DFT results

When monoclinic RuVO$_{5}$ (C2/c) (u: 7.0, j: 0.8, double counting: following, kelvin: 600) is calculated with PBEsol+DMFT at 600 K with U = 7 eV and J = 0.8 eV, paramagnetic, the energy gap from paramagnetic DMFT is 0.0 eV, the maximum persistent local moment μ$_{loc}$ (one Cartesian component, paramagnetic DMFT) is 2.1 μB and the largest equal-time local moment along one axis in DMFT is 2.48 μB.

When monoclinic lithium manganese(III) oxide (P2$_{1}$/c) (double counting: following, kelvin: 1200) is calculated with PBEsol+DMFT at 1200 K, paramagnetic, the energy gap from paramagnetic DMFT is 1.5 eV, the maximum persistent local moment μ$_{loc}$ (one Cartesian component, paramagnetic DMFT) is 3.9 μB and the largest equal-time local moment along one axis in DMFT is 3.98 μB.

When rhombohedral NiZr$_{3}$S$_{6}$ (R-3) (double counting: fixed, kelvin: 600) is calculated with PBEsol+DMFT at 600 K with a fixed double counting, paramagnetic, the energy gap from paramagnetic DMFT is 0.0 eV, the correlation-induced mass enhancement calculated with DMFT is 1.9, the Sommerfeld constant per formula unit calculated within DMFT is 11.9 mJ/(mol K²), the maximum persistent local moment μ$_{loc}$ (one Cartesian component, paramagnetic DMFT) is 0.5 μB and the largest equal-time local moment along one axis in DMFT is 1.07 μB.

When layered lithium iron(III) oxide (R-3m) (double counting: following, kelvin: 600) is calculated with PBEsol+DMFT at 600 K, paramagnetic, the energy gap from paramagnetic DMFT is 4.3 eV, the maximum persistent local moment μ$_{loc}$ (one Cartesian component, paramagnetic DMFT) is 4.7 μB and the largest equal-time local moment along one axis in DMFT is 4.74 μB.

When tetragonal LuMnCoSi$_{2}$ (I-4m2) (double counting: fixed, kelvin: 600) is calculated with PBEsol+DMFT at 600 K with a fixed double counting, paramagnetic, the energy gap from paramagnetic DMFT is 0.0 eV, the local magnetic moment at long times in dynamical mean-field theory is 2.3 μB and the DMFT instantaneous local magnetic moment is 2.75 μB.

When tetragonal Li$_{2}$VRhAs$_{2}$ (P-4m2) (double counting: fixed, kelvin: 600) is calculated with PBEsol+DMFT at 600 K with a fixed double counting, paramagnetic, the energy gap from paramagnetic DMFT is 0.0 eV, the correlation-induced mass enhancement calculated with DMFT is 1.7, the Sommerfeld constant per formula unit calculated within DMFT is 23.5 mJ/(mol K²), the maximum persistent local moment μ$_{loc}$ (one Cartesian component, paramagnetic DMFT) is 0.9 μB and the largest equal-time local moment along one axis in DMFT is 2.03 μB.

We ran PBEsol+DMFT at 600 K with U = 12 eV, paramagnetic on O1-cobalt dioxide (u: 12.0, double counting: following, kelvin: 600) and found that its energy gap from paramagnetic DMFT is 0.0 eV, its correlation-induced mass enhancement calculated with DMFT is 2.2, its Sommerfeld constant per formula unit calculated within DMFT is 17.9 mJ/(mol K²), its maximum persistent local moment μ$_{loc}$ (one Cartesian component, paramagnetic DMFT) is 0.7 μB and its largest equal-time local moment along one axis in DMFT is 1.59 μB.

When paramontroseite vanadium dioxide (double counting: following, kelvin: 300) is calculated with PBEsol+DMFT at 300 K, paramagnetic, the energy gap from paramagnetic DMFT is 0.0 eV, the correlation-induced mass enhancement calculated with DMFT is 2.4, the Sommerfeld constant per formula unit calculated within DMFT is 31.4 mJ/(mol K²), the maximum persistent local moment μ$_{loc}$ (one Cartesian component, paramagnetic DMFT) is 0.6 μB and the largest equal-time local moment along one axis in DMFT is 1.59 μB. Experimentally, VO2 (monoclinic M1, P21/c) has a band gap of 0.6 eV.

We ran PBEsol+DMFT at 600 K, paramagnetic on rhombohedral Cu$_{3}$FePdO$_{8}$ (R3m) (double counting: following, kelvin: 600) and found that its energy gap from paramagnetic DMFT is 1.5 eV, its maximum persistent local moment μ$_{loc}$ (one Cartesian component, paramagnetic DMFT) is 4.7 μB and its largest equal-time local moment along one axis in DMFT is 4.71 μB.

We ran PBEsol+DMFT at 600 K, paramagnetic on orthorhombic Na$_{3}$NiO$_{3}$ (Cmc2$_{1}$) (double counting: following, kelvin: 600) and found that its energy gap from paramagnetic DMFT is 2.7 eV, its maximum persistent local moment μ$_{loc}$ (one Cartesian component, paramagnetic DMFT) is 2.6 μB and its largest equal-time local moment along one axis in DMFT is 2.67 μB.

When trigonal Ca$_{8}$YFe (P-3m1) (double counting: fixed, kelvin: 600) is calculated with PBEsol+DMFT at 600 K with a fixed double counting, paramagnetic, the energy gap from paramagnetic DMFT is 0.0 eV, the correlation-induced mass enhancement calculated with DMFT is 1.2, the Sommerfeld constant per formula unit calculated within DMFT is 43.9 mJ/(mol K²), the maximum persistent local moment μ$_{loc}$ (one Cartesian component, paramagnetic DMFT) is 0.8 μB and the largest equal-time local moment along one axis in DMFT is 1.91 μB.

When cubic quadruple perovskite CaMn$_{7}$O$_{12}$ (double counting: following, kelvin: 600) is calculated with PBEsol+DMFT at 600 K, paramagnetic, the energy gap from paramagnetic DMFT is 0.0 eV, the maximum persistent local moment μ$_{loc}$ (one Cartesian component, paramagnetic DMFT) is 4.0 μB and the largest equal-time local moment along one axis in DMFT is 4.03 μB.

We ran PBEsol+DMFT at 600 K with a fixed double counting, paramagnetic on monoclinic CoNi$_{5}$Cu (Cm) (double counting: fixed, kelvin: 600) and found that its energy gap from paramagnetic DMFT is 0.0 eV, its correlation-induced mass enhancement calculated with DMFT is 2.3, its Sommerfeld constant per formula unit calculated within DMFT is 123.5 mJ/(mol K²), its maximum persistent local moment μ$_{loc}$ (one Cartesian component, paramagnetic DMFT) is 1.2 μB and its largest equal-time local moment along one axis in DMFT is 1.72 μB.

We ran PBEsol+DMFT at 600 K with U = 5.5 eV, paramagnetic on distorted infinite-layer CaFeO$_{2}$ (u: 5.5, double counting: following, kelvin: 600) and found that its energy gap from paramagnetic DMFT is 1.5 eV, its maximum persistent local moment μ$_{loc}$ (one Cartesian component, paramagnetic DMFT) is 3.8 μB and its largest equal-time local moment along one axis in DMFT is 3.82 μB.

We ran PBEsol+DMFT at 600 K with U = 12 eV, paramagnetic on orthorhombic K$_{2}$NiSe$_{2}$ (Ibam) (u: 12.0, double counting: following, kelvin: 600) and found that its energy gap from paramagnetic DMFT is 0.0 eV, its correlation-induced mass enhancement calculated with DMFT is 1.8, its Sommerfeld constant per formula unit calculated within DMFT is 29.7 mJ/(mol K²), its maximum persistent local moment μ$_{loc}$ (one Cartesian component, paramagnetic DMFT) is 0.5 μB and its largest equal-time local moment along one axis in DMFT is 1.05 μB.

When cubic perovskite barium ruthenate (Pm-3m) (double counting: following, kelvin: 600) is calculated with PBEsol+DMFT at 600 K, paramagnetic, the energy gap from paramagnetic DMFT is 0.0 eV, the correlation-induced mass enhancement calculated with DMFT is 2.3, the Sommerfeld constant per formula unit calculated within DMFT is 37.2 mJ/(mol K²), the maximum persistent local moment μ$_{loc}$ (one Cartesian component, paramagnetic DMFT) is 1.1 μB and the largest equal-time local moment along one axis in DMFT is 1.79 μB.